(110)-oriented cubic ZrCuGa surface (F-43m), 6.3 Å thick layer
functional: PET-OMAD-S (machine-learned potential)
E_surf: 1.89 J/m^2

MgSnAt4, neutral At monovacancy (next to 1 Mg and 2 Sn) in a sheet, 36-atom simulation cell
functional: HISS
remark: doubtful
computed largest E_g near the Fermi energy: 1.054 eV

rhombohedral Co2PtNiAl4 (R-3m), neutral antisite Co on the Ni sublattice, 32 atoms per supercell, pure elements as reference
functional: PET-OMat-S (machine-learned potential)
formation energy: 0.00 eV

cubic Y3Cu3Sb4 (I-43d)
functional: DD-r2SCANH
computed largest E_g near the Fermi energy: 0.616 eV
computed gap between the highest occupied and lowest unoccupied levels: 0.616 eV

tetragonal Mo2Ru5Co (P4/mmm)
functional: DFT (PBEsol)
volume per atom: 13.4 Å^3/atom

Rb2NaRhCl6 (P-3m1), (10-10) surface, 6.0 Å film
functional: HSE06 hybrid DFT
electron affinity: 2.82 eV

CaNb3O8 (P1), Ti substituting for Nb (site 3 of 3), 1 in 9
functional: HSE06 hybrid DFT
near-Fermi-level density of states (DOS, window half-width ≈ 0.4 eV): 0.009 states/eV per atom
total magnetic moment per cell: 2 μ_B
maximum local spin moment: 0.729 μ_B

(001)-oriented orthorhombic MgRhIn2 surface (Cmcm), 16.8 Å thick layer
functional: r2SCAN meta-GGA
near-Fermi-level density of states (DOS, window half-width ≈ 0.2 eV): 0.475 states/eV per atom

trigonal Ca3Cu2Zn2Sb4 (P-3m1), neutral Cu monovacancy, 44-atom simulation cell
functional: HSE03
near-Fermi-level density of states (DOS, window half-width ≈ 0.4 eV): 0.092 states/eV per atom

KNaSn2Cl6 (R3), neutral Sn interstitial, 30-atom cell
functional: HSEsol
computed largest E_g near the Fermi energy: 2.037 eV
computed gap between the highest occupied and lowest unoccupied levels: 2.037 eV

pyrite-type SnO2 (Pa-3), As substituting for O, 1 in 16
functional: HSE06 hybrid DFT
remark: doubtful
computed largest E_g near the Fermi energy: 0.965 eV
experiment: undoped SnO2 (rutile, P42/mnm): band gap 3.8 eV (powder, UV-vis-NIR diffuse reflectance)

orthorhombic FeCuGe4 (Fmmm), Fe-site Mo, 1-in-4 replacement
functional: DFT (PBEsol)
near-Fermi-level density of states (DOS, window half-width ≈ 0.4 eV): 0.452 states/eV per atom

hexagonal Mg2Cu3Ga (P63/mmc)
functional: HSE06 hybrid DFT
remark: doubtful: it includes the strain energy of another functional's geometry
formation energy from the elements: -0.24 eV per atom

orthorhombic Mg3ZnSn2O8 (Imm2), neutral interstitial Mg, 28 atoms per supercell, pure elements as reference
functional: MACE-MPA-0 (machine-learned potential)
formation energy: 1.46 eV

hexagonal Ni2Ge (P63/mmc), Ni-site Zr (14-fold site), 1-in-24 replacement
functional: HSE03
near-Fermi-level density of states (DOS, window half-width ≈ 0.4 eV): 0.393 states/eV per atom

(11-20)-oriented rhombohedral GeSi3C surface (R-3m), 5.4 Å thick layer
functional: r2SCAN meta-GGA
computed E_g: 0.00 eV

trigonal Zr2TiS6 (P-3m1), S-site P (site 2 of 3), 1-in-24 replacement
functional: HSE06+D3(BJ)
remark: doubtful
total magnetic moment per cell: 0.000 μ_B
maximum local spin moment: 0.000 μ_B

monoclinic Sr3YPd8 (Cm), neutral Sr monovacancy (next to 12 Pd, 3 Sr and 1 Y), 36 atoms per supercell, pure elements as reference
functional: r2SCAN meta-GGA
formation energy: 0.87 eV

triclinic PdSe6I2 (P-1), sheet, N = 4 layers
functional: PET-OMat-S+D3(BJ) (machine-learned potential)
energy of cleavage: 0.47 J/m^2

InSiTe3, neutral Te monovacancy in a sheet, 30 atoms per supercell, pure elements as reference
functional: SCAN+rVV10
remark: doubtful: it includes the strain energy of another functional's geometry
formation energy: 1.46 eV

Cd2Hg2SSe3 (P3m1), (11-20) surface, 10.7 Å film
functional: DFT-LDA
remark: doubtful: it includes the strain energy of another functional's geometry
E_surf: 0.37 J/m^2

orthorhombic MgSe (Pmmn), Mg-site Ca (site 2 of 2), 1-in-24 replacement
functional: DD-r2SCANH
computed largest E_g near the Fermi energy: 4.626 eV
computed gap between the highest occupied and lowest unoccupied levels: 4.626 eV
experiment: undoped MgSe (zinc blende, F-43m): band gap 4.05 eV (300 K)

Cu2Cr3AsS8 (R-3m), neutral S vacancy (next to 3 Cr and 1 Cu), 28-atom cell
functional: HISS
total magnetic moment per cell: 16.23 μ_B
maximum local spin moment: 2.897 μ_B

orthorhombic Sc5Pd2As (Fmmm), neutral antisite As on the Pd sublattice, 32 atoms per supercell, pure elements as reference
functional: r2SCAN+SOC
remark: doubtful: it includes the strain energy of another functional's geometry
formation energy: -0.93 eV

(10-11)-oriented rhombohedral Mo3N2 surface (R-3c), 4.2 Å thick layer
functional: r2SCAN+SOC
near-Fermi-level density of states (DOS, window half-width ≈ 0.2 eV): 0.544 states/eV per atom

rhombohedral Co2Pt2Ni3 (R-3m), Ni-site Fe (next to 6 Co and 6 Ni), 16.7% Fe-doped
functional: PBEsol+DMFT
max. long-lived d moment (PM state): 2.096 μ_B
instantaneous d-shell moment (maximum over sites): 2.543 μ_B

BaSrBi4O8 (Cm)
functional: rev-vdW-DF2
computed E_g: 2.50 eV

monoclinic KCu2TaSe4 (Pm), neutral Ar at an interstitial site, 32-atom simulation cell
functional: DD-r2SCANH
computed largest E_g near the Fermi energy: 3.004 eV
computed gap between the highest occupied and lowest unoccupied levels: 3.004 eV

monoclinic AuSn3Sb (P21/c)
functional: DFT (PBEsol)
formation energy from the elements: -0.03 eV per atom

orthorhombic Ca3SiO (Imma), Ca-site K (11-fold site), 1-in-18 replacement
functional: r2SCAN meta-GGA
computed largest E_g near the Fermi energy: 0.213 eV
computed gap between the highest occupied and lowest unoccupied levels: 0.000 eV
experiment: undoped Ca3SiO (Imma): band gap 0.87 eV (powder, diffuse reflectance)

tetragonal Ta4Ru2NiPdSn4 (I-4)
functional: HSE06 hybrid DFT
calculated density: 11.40 g cm⁻³
average nearest-neighbour interatomic distance: 2.604 Å
lattice constant a: 6.112 Å
c: 12.22 Å
average nearest-neighbor distance around Ni (CN = 8): 2.616 Å
average nearest-neighbor distance around Pd (CN = 8): 2.679 Å

Mn2Fe3Ni3 (P4mm), neutral Ni vacancy (next to 4 Fe, 4 Mn and 4 Ni), 32-atom cell
functional: DFT (PBEsol)
remark: doubtful: a reported test of magnetic order or of stability may not show what is said of it
total magnetic moment per cell: 4.642 μ_B
maximum local spin moment: 2.863 μ_B